Computed values

frankdicksonite (BaF2) by DFT (PBEsol) => shear modulus (Hill average) 26.05 GPa, Young's modulus (Hill average) 68.61 GPa, elastic constant C11 96.71 GPa, elastic constant C12 45.31 GPa, elastic constant C44 26.29 GPa, highest zone-centre vibration of the computed cell 318.9 cm⁻¹; vs observed: shear modulus = 25.2 GPa, Young's modulus = 65 GPa, C11 = 91.99 GPa (single crystal, 298 K), C12 = 40.3 GPa (fluorite, single crystal), C44 = 25.68 GPa (single crystal, 298 K)
LuAu2 (I4/mmm) by DFT (LDA) (remark: without LO-TO splitting) => top optical phonon 139 cm-1
alpha-cristobalite SiO2 (P41212) by DFT (PBEsol) => elastic constant C13 -7.07 GPa, elastic constant C33 45.31 GPa, elastic constant C44 71.06 GPa, Poisson's ratio (Hill average) -0.230, longitudinal speed of sound in a polycrystal 5.485 km/s, transverse speed of sound in a polycrystal 4.225 km/s; vs observed: C13 = -4.4 GPa (single crystal, Brillouin scattering), C33 = 42.4 GPa (Brillouin scattering), C44 = 67.2 GPa (single crystal, Brillouin scattering), Poisson's ratio = -0.169 (alpha cristobalite); SiO2 (amorphous, vitreous silica): transverse speed of sound = 3750 m/s, or 3.75 km/s (ultrasonics); SiO2 (quartz, P3121): longitudinal speed of sound = 6.06 km/s
Al2NP (P3m1) by DFT (LDA) => shear modulus (Hill average) 59.20 GPa, Young's modulus (Hill average) 153.0 GPa, elastic constant C11 197.7 GPa, elastic constant C12 81.88 GPa, elastic constant C13 71.37 GPa, elastic constant C33 264.4 GPa
δ-AuSn (P63/mmc, #194), under 6 GPa pressure by DFT (r2SCAN) => phonon-limited resistivity at 300 K 10.8 μΩ cm; vs observed: AuSn (P63/mmc) at ambient pressure: resistivity = 11.1 μΩ cm (298 K)
MoSeTe (R3m) by PBE+D3(BJ) => mean electron mass 0.49 m_e
hexagonal BaAu2 intermetallic (P6/mmm, #191) by DFT (PBEsol) => resistivity from phonons at 300 K (in the basal plane) 15.81 μΩ cm, resistivity from phonons at 300 K (along c) 32.10 μΩ cm, electron-phonon coupling constant λ 0.308, electrons' mean free path at 300 K 12.49 nm
tetragonal Zr2Ni intermetallic (I4/mcm, #140), under 6 GPa pressure by DFT (PBEsol) => volume 16.9 Å³/atom; vs observed: Zr2Ni (I4/mcm) at ambient pressure: volume = 18.32 Å³/atom (diffraction)
tetragonal InBN2 (P-4m2, #115), under biaxial strain of +0.5% in the (110) plane by DFT (PBEsol) => strain normal to the (110) plane -0.521 %
cubic HgTe (F-43m, #216), under 6 GPa pressure by DFT (PBEsol) => shear modulus (Hill average) 10.92 GPa, Young's modulus (Hill average) 31.17 GPa, elastic constant C11 78.29 GPa, elastic constant C12 67.34 GPa, elastic constant C44 17.30 GPa, Poisson's ratio (Hill average) 0.427; vs observed: HgTe (F-43m) at ambient pressure: shear modulus = 14.6 GPa (290 K, Hill average from single-crystal stiffnesses), Young's modulus = 39.4 GPa (290 K, Hill average from single-crystal stiffnesses), C44 = 20.4 GPa (single crystal, 290 K), Poisson's ratio = 0.35 (290 K, Hill average from single-crystal stiffnesses); HgTe (sphalerite, F-43m) at ambient pressure: C11 = 53.61 GPa (300 K); HgTe (zinc blende, F-43m) at ambient pressure: C12 = 36.6 GPa (300 K)
rhombohedral silver bismuth oxide AgBiO2 (R-3m, #166) by DFT (PBEsol) => density 9.714 g/cm³, mean distance to the nearest neighbour 2.439 Å, lattice constant a 3.577 Å, lattice constant c 16.14 Å, mean distance from the O site to its 6 nearest neighbours 2.466 Å
TiAgIr2 (P4/mmm) by DFT (PBEsol) => elastic constant C13 202.9 GPa, elastic constant C33 349.1 GPa, elastic constant C44 150.1 GPa, Drude plasma energy (mean over directions) 4.314 eV, Drude plasma energy (in the basal plane) 4.630 eV, Drude plasma energy (along c) 3.600 eV
2H-SiC, under biaxial strain of +3% in the (0001) plane by PBEsol on HSE06 bands+SOC => electron mobility at 300 K (mean over directions) 605.9 cm²/(V s), electron mobility at 300 K (normal to the strained plane) 255.9 cm²/(V s); vs observed: unstrained SiC (4H, P63mc): electron mobility = 1000 cm²/(V s)
trigonal tantalum tungsten molybdenum phosphide TaWMoP3 (P3m1, #156) by DFT (r2SCAN) => resistivity times mean free path, ρλ (in the basal plane) 14.61 10⁻¹⁶ Ω m², resistivity times mean free path, ρλ (along c) 10.55 10⁻¹⁶ Ω m², Poisson's ratio (Hill average) 0.246, longitudinal speed of sound in a polycrystal 6.354 km/s, transverse speed of sound in a polycrystal 3.687 km/s, elastic Debye temperature 495.5 K
trigonal sodium fluoride Na2F (P-3m1, #164) by DFT (r2SCAN) => density of states within about 0.2 eV of the Fermi level 0.141 states/eV per atom, Drude plasma energy (mean over directions) 3.965 eV, Drude plasma energy (in the basal plane) 4.828 eV, Drude plasma energy (along c) 0.743 eV, resistivity times mean free path, ρλ (mean over directions) 28.44 10⁻¹⁶ Ω m², resistivity times mean free path, ρλ (in the basal plane) 19.18 10⁻¹⁶ Ω m²
zinc-blende ZnTe, under biaxial strain of +1.5% in the (001) plane by PBEsol on HSE06 bands+SOC => electron mobility at 300 K (mean over directions) 1390 cm²/(V s), electron mobility at 300 K (in the strained plane, on average) 1386 cm²/(V s), electron mobility at 300 K (normal to the strained plane) 1399 cm²/(V s), hole mobility at 300 K (mean over directions) 207.2 cm²/(V s), hole mobility at 300 K (in the strained plane, on average) 178.2 cm²/(V s), hole mobility at 300 K (normal to the strained plane) 265.2 cm²/(V s); vs observed: ZnTe (F-43m): hole mobility = 0.01 m²/(V s), or 100 cm²/(V s) (300 K, p-type); unstrained ZnTe (F-43m): electron mobility = 340 cm²/(V s) (298 K)